Calculated properties

1. rhombohedral ordered Hf0.6Ti0.4N (R-3m, #166), +1% uniaxial deformation along [0001]: GGA-PBE lattice constant a 3.132 Å, lattice constant c 38.59 Å, density 10.65 g/cm³, mean distance to the nearest neighbour 2.209 Å, shortest distance from Ti to its first shell of neighbours 2.154 Å, longest distance from Ti to its first shell of neighbours 2.206 Å
2. cubic ordered Zn0.25Cd0.75O (P-43m, #215), ε = +2.25% along [001], all other strain components zero: MACE-MPA-0 (machine-learned potential) energy relative to the unstrained cell 2.709 meV/atom, uniaxial stress, positive in tension 2.453 GPa
3. trigonal In2Al4As4BiP (P3m1, #156), at 1.5 gigapascals: GFN1-xTB (tight binding) volume 24.2 Å³/atom
4. tetragonal Sr2InTaO6 (I4/m, #87): HSE06@PBE calculated smallest direct gap 6.088 eV; vs expt.: Sr2InTaO6 (P21/c): band gap = 3.84 eV (powder, diffuse reflectance)
5. InSb (P4/nmm): rev-vdW-DF2 density 7.106 g/cm³, mean distance to the nearest neighbour 3.282 Å, lattice constant a 3.282 Å, lattice constant c 10.27 Å, mean distance from the In site to its 12 nearest neighbours 3.370 Å; vs expt.: InSb (zincblende, F-43m): density = 5780 kg/m³ (298 K)
6. fluorite-type TiH2: r2SCAN meta-GGA mean Fermi velocity 1.968 10⁵ m/s
7. tetragonal NiCu3Al4 (P4/mmm, #123): PET-OMat-S (machine-learned potential) volume 12.9 Å³/atom
8. orthorhombic Sr2ZrRuO6 (Pmm2, #25): GGA-PBEsol (remark: doubtful: it includes the strain energy of another functional's geometry) formation energy -2.68 eV/atom
9. TaS2, sheet: GGA-PBEsol (remark: without LO-TO splitting) highest zone-center phonon frequency 375 cm-1
10. rhombohedral LaScY2O6 (R3, #146): revPBE calculated band gap 4.35 eV
11. NaCl-type InTe, -1% biaxial strain parallel to (001): GGA-PBE (remark: without LO-TO splitting) highest zone-center phonon frequency 88 cm-1
12. monoclinic InGaO3 (Cm, #8), +1.6% uniaxial deformation along [001]: GGA-PBEsol (remark: doubtful) hole mass (harmonic mean over directions) 1.956 m_e
13. cubic ThO2 (Fm-3m, #225), +1% biaxial strain parallel to (001): r2SCANh+SOC calculated band gap 5.75 eV; vs expt.: unstrained ThO2 (fluorite (cubic), Fm-3m): band gap = 5.4 eV (single crystal, spectroscopic ellipsometry)
14. hexagonal-diamond Ge (P6_3/mmc, #194), +2.4% biaxial strain parallel to (0001): Tersoff (force field) volume 23.5 Å³/atom; vs expt.: unstrained Ge (Fd-3m): volume = 22.63 Å³/atom (diffraction)
15. trigonal MgZn2O3 (P-3m1, #164): rigid-ion Morse (force field) energy relative to the Cm structure -103.6 meV/atom
16. YTlBr4 (Cmmm), +2.25% uniaxial strain along [001]: DFT-LDA energy relative to the unstrained cell 1.402 meV/atom, uniaxial stress, positive in tension 0.597 GPa
17. trigonal Bi2SbS3 (P-3m1, #164), at 1.5 gigapascals: WC calculated band gap 0.00 eV
18. monoclinic Cd2ZnTe3 (Cm, #8), +0.5% uniaxial deformation along [001]: GGA-PBE longest distance from Zn to its first shell of neighbours 2.744 Å, mean transverse strain -0.155 %
19. rock-salt VH: DFT-LDA density of states at the Fermi level 0.799 states/eV per atom, mean Fermi velocity 3.124 10⁵ m/s
20. Nb7Co6 (R-3m), +1% uniaxial strain along [0001], other dimensions held: GGA-PBEsol density of states within about 0.4 eV of the Fermi level 1.091 states/eV per atom, energy relative to the unstrained cell 1.416 meV/atom, uniaxial stress, positive in tension 3.728 GPa
21. monoclinic PtNi3Ge2Si2 (Pm, #6), +3% uniaxial deformation along [001]: GGA-PBEsol longest distance from Ni to its first shell of neighbours 2.856 Å, mean transverse strain -0.978 %
22. α-Co: MEAM (force field) (remark: without LO-TO splitting) highest zone-center phonon frequency 269 cm-1
23. trigonal ordered ZnS0.5Se0.5 (P3m1, #156), +3% biaxial strain parallel to (0001): revPBE+D3 calculated smallest direct gap 1.659 eV
24. spinel CdIn2O4, +2.4% biaxial strain parallel to (001): GGA-PBE (remark: doubtful) hole mass (harmonic mean over directions) 1.885 m_e, energy relative to the unstrained cell 6.459 meV/atom